Calculated properties

Formula, Space group, System, Functional, Remark, Result, measured
GaCu2, No. 139, -, AM05, -, DOS near EF (about ±0.2 eV) 0.252 states/eV per atom; average vF 10.64 10⁵ m/s, -
NbNi3, Pmmn, -, AM05, -, DOS near EF (about ±0.2 eV) 0.659 states/eV per atom, -
NiGe, No. 62, at the lattice parameters of NiSi, DFT (LDA), -, DOS near EF (about ±0.2 eV) 0.262 states/eV per atom, -
AuAg3Sn4, No. 12, at the lattice parameters of AuCu3Sn4, revPBE, -, DOS near EF (about ±0.2 eV) 0.288 states/eV per atom, -
rhombohedral Sb, R-3m, -1.5% biaxial strain in the (10-10) plane, DFT-r2SCAN, "doubtful: the k-mesh, or the interpolation on it, may be too coarse", DOS near EF (about ±0.2 eV) 0.084 states/eV per atom, -
LiAu3, I4/mmm, +1.5% biaxial strain in the (001) plane, DFT-PBE, -, DOS near EF (about ±0.2 eV) 0.262 states/eV per atom; average vF 10.23 10⁵ m/s; energy relative to the unstrained structure 2.643 meV atom⁻¹; mean in-plane stress σ∥ (positive = tensile) 1.542 GPa, -
TiSTe, No. 164, at the lattice parameters of MoSTe, DFT-PBE, -, DOS near EF (about ±0.2 eV) 1.015 states/eV per atom; spin polarization P close to the Fermi level 4.25 %; largest single-site spin moment (m_max) 0.056 μB, -
cubic double perovskite Ba2FeMoO6, -, "ε = +1.5% along [111], all other strain components zero", DFT-PBEsol, -, DOS near EF (about ±0.2 eV) 0.199 states/eV per atom; spin polarization P close to the Fermi level -100 %; largest single-site spin moment (m_max) 3.695 μB; energy relative to the unstrained structure 2.253 meV atom⁻¹; axial stress under uniaxial loading (tensile positive) 3.983 GPa, "Ba2FeMoO6 (Fm-3m): ordered moment 4.1 μB (for Fe, give or take 0.1, at 10 K, by neutron diffraction, on a powder)"
Li3Ag, No. 225, -, PW91, -, DOS near EF (about ±0.2 eV) 0.374 states/eV per atom; average vF 7.592 10⁵ m/s; Voigt–Reuss–Hill shear modulus 7.86 GPa; E_Hill 21.44 GPa; C11 28.07 GPa; C12 25.47 GPa, -
CaF2-type CoSi2, -, pressurized to 3 GPa, DFT-PBE, -, DOS near EF (about ±0.2 eV) 0.346 states/eV per atom; average vF 7.420 10⁵ m/s, -
BaTaNb2O6, Amm2, -, DFT-PBE, -, DOS near EF (about ±0.2 eV) 0.320 states/eV per atom, -
MoPt, P-6m2, -1% biaxial strain in the (0001) plane, DFT (LDA), -, DOS near EF (about ±0.2 eV) 0.748 states/eV per atom; average vF 5.804 10⁵ m/s, -
Bi, P4/nmm, -, DFT-PBE, -, DOS near EF (about ±0.2 eV) 0.565 states/eV per atom, -
As2SbTe2S, No. 164, -, DFT-r2SCAN, -, DOS near EF (about ±0.2 eV) 0.465 states/eV per atom, -
Al4C2Si, No. 160, -, SCAN, -, DOS near EF (about ±0.2 eV) 0.382 states/eV per atom, -
Pt2GaSb, No. 31, "under biaxial strain of +2.4% in the (001) plane, other dimensions fixed", TPSS, -, DOS near EF (about ±0.2 eV) 0.272 states/eV per atom, -
face-centered cubic Au, -, -, WC, -, DOS near EF (about ±0.2 eV) 0.298 states/eV per atom; average vF 13.02 10⁵ m/s, -
NbTaAl6, No. 65, -, DFT-PBEsol, -, DOS near EF (about ±0.2 eV) 0.150 states/eV per atom; Voigt–Reuss–Hill shear modulus 110.4 GPa; E_Hill 261.1 GPa; Poisson's ratio (Voigt–Reuss–Hill average) 0.182; longitudinal sound speed in the polycrystalline material 7.004 km/s; isotropic aggregate VS 4.367 km/s, -
CrIr3, No. 221, -, DFT-PBEsol, -, DOS near EF (about ±0.2 eV) 0.712 states/eV per atom; average vF 5.541 10⁵ m/s; spin polarization P close to the Fermi level 40.16 %; largest single-site spin moment (m_max) 1.616 μB, -
TaW2, Fmmm, +1.5% uniaxial strain along [010], DFT-PBEsol, -, DOS near EF (about ±0.2 eV) 0.458 states/eV per atom; average vF 7.550 10⁵ m/s, -
CuCo3, R-3m, -, PW91, -, DOS near EF (about ±0.2 eV) 1.015 states/eV per atom; average vF 3.010 10⁵ m/s; spin polarization P close to the Fermi level -67.87 %; largest single-site spin moment (m_max) 1.710 μB, -
Hf3VC2N2, No. 156, at the lattice parameters of Nb3VC2N2, DFT-PBEsol, -, DOS near EF (about ±0.2 eV) 0.692 states/eV per atom, -
PbRu2SnO6, No. 123, pressurized to 8 GPa, SCAN, -, DOS near EF (about ±0.2 eV) 0.900 states/eV per atom, -
SnHgSe2, No. 166, -, DFT-r2SCAN, -, DOS near EF (about ±0.2 eV) 0.389 states/eV per atom; average vF 6.717 10⁵ m/s, -